Calculated properties

Within DFT-HSE06, Cu2MgSiS4 [Pmn21] is found to have a calculated smallest valence-to-conduction band separation at the same k-point of 3.11 eV. Measurements on Cu2MgSiS4 (Pmn21) find a band gap of 3.2 eV (powder, UV/Vis/NIR diffuse reflectance).
Within DFT-r2SCAN, a (1 1 0)-oriented Rh2BaSi2 surface [P21/c, #14] is found to have an E_vac − EF of 2.54 eV.
Within Boltzmann equation in PET-MAD, on a structure that the potential relaxed and DFT didn't, ZrBa4O6 [R-3c, #167] (temperature: 300) is found to have an off-diagonal share of the lattice thermal conductivity at 300 K in an MLIP-based BTE calculation of 29.71 %, a MLIP-BTE ratio of four-phonon to total scattering for heat-conducting modes at T = 300 K of 13.9 %, a thermal-conductivity-weighted median phonon mean free path at 300 K from the BTE with a machine-learning interatomic potential of 3.5 nm, an aa component of the lattice thermal conductivity tensor at 300 K (phonon Boltzmann equation, ML interatomic potential) of 1.23 W/mK, a BTE-calculated LTC along the b axis at 300 K using a machine-learning force field (MLFF) of 1.23 W/mK and a κph ∥ c (300 K, BTE, ML potential) of 1.89 W/mK.
Sc5Sb4Se [Immm, #71] was studied in DFT-r2SCAN, where its shear modulus equals 45 GPa and its Young's modulus E equals 111 GPa.
Co2ReB4 [Immm, #71] was studied in DFT-r2SCAN, where its density equals 10.19 g/cm3, its energy relative to competing phases equals 242 meV/atom, its energy of cohesion equals 6.04 eV/atom and its density of states at the Fermi level equals 0.40 per eV per atom.
Within DFT-r2SCAN, PbSrO2 [P21/m, #11] is found to have a formation energy from the elements of -2.09 eV/atom.
The (107) surface of Mn2Al [I4/mmm] was studied in DFT-r2SCAN, where its surface formation energy equals 1.86 J m⁻².
Ti6Si2B [P-62m, #189] was studied in r²SCAN with the coupling to phonons, where its electronic heat capacity coefficient calculated with r2SCAN, after any correction for spin-orbit interaction equals 12.41 mJ/(mol K²).
Within DFT-r2SCAN, Ag2Zr [I4/mmm, #139] is found to have an atomic volume of 18.9 Å³/atom.
SrNi2As2O8 [R-3, #148] was studied in r²SCAN+U, where its largest site-resolved magnetic moment equals 1.71 μB, its net magnetization equals 0.00 T and its min(E_non-FM) − EFM equals -4 meV per magnetic atom.
Th6N5 [C2/m, #12] was studied in DFT-r2SCAN, where its density equals 11.69 g/cm3, its energy relative to competing phases equals 68 meV/atom, its energy of cohesion equals 6.92 eV/atom and its density of states at the Fermi level equals 0.54 per eV per atom.
Within DFT-HSE06, skutterudite Sn3Ir2Te3 [R-3] is found to have a calculated smallest valence-to-conduction band separation at the same k-point of 1.09 eV.
Within DFT-r2SCAN, a (1 0 1)-oriented Mg3SeS2 surface [Cc, #9] is found to have a surface formation energy of 0.62 J m⁻².
Within Meep, on r²SCAN with the gap of HSE06, ZnMgS2 [P-4m2, #115] is found to have a metalens zone efficiency at 633 nm of 36.5 %.
GaInZnO4 [R3m, #160] was studied in DFT-r2SCAN, where its formation energy from the elements equals -1.87 eV/atom.
Within r²SCAN+rVV10, InV2 [I4/mmm, #139] is found to have a shear modulus of 74 GPa and a Young's modulus E of 175 GPa.
AlLiSe2 [I-42d, #122] was studied in Boltzmann equation in the hybrid HSE06, where its coherence (tunnelling) conductivity normalised to total κL at 300 K (HSE06 + BTE) equals 1.00 %, its HSE06 Boltzmann-transport lattice thermal conductivity anisotropy (highest/lowest direction) at 300 K equals 1.32, its phonon thermal conductivity κph in the direction where it is lowest, from the Boltzmann equation with HSE06 at 300 K equals 10.96 W/mK, its average fractional linewidth Γ/ω at T = 300 K from the HSE06 phonon BTE equals 1.20 %, its average κL at 300 K (HSE06, BTE) equals 12.12 W/mK and its isotropically averaged κph for 20 nm grains at 300 K at the HSE06 level equals 2.68 W/mK.
Within DFT-r2SCAN, Al10Fe2Tb [Cmcm, #63] is found to have a bulk modulus B0 of 103 GPa.
Within an independent-particle absorption spectrum (r²SCAN, shifted to HSE06's gap), α-CsSb is found to have a long-wavelength birefringence in the independent-particle approximation of 0.566, a polarization anisotropy of the absorption onset of 0.61 eV, a n(0) (IPA) of 2.69, an IPA optical dielectric constant of 7.23 and a calculated blueshift of the optical absorption onset from the electronic band gap of 0.06 eV.
Within HSE06, with r²SCAN's spin-orbit correction, o-Zr3N4 is found to have a calculated bandgap of the photodiode absorber of 1.98 eV.
Within r²SCAN+U, Ti3Ni3Li4Sb2O16 [C2, #5] is found to have a formation energy from the elements of -2.27 eV/atom.
Within r²SCAN, Reuss's bound at 300 K, ScNi2 [Fd-3m] is found to have a Reuss bulk modulus KR at 300 K (r2SCAN) of 148.5 GPa.
Within DFT-r2SCAN, Ca5B3N6 [Im-3m] is found to have a net spin moment of 0.00 μB per atom.
Within DFT-r2SCAN, BiPd5Se2 [I4/mmm, #139] is found to have a formation energy from the elements of -0.28 eV/atom.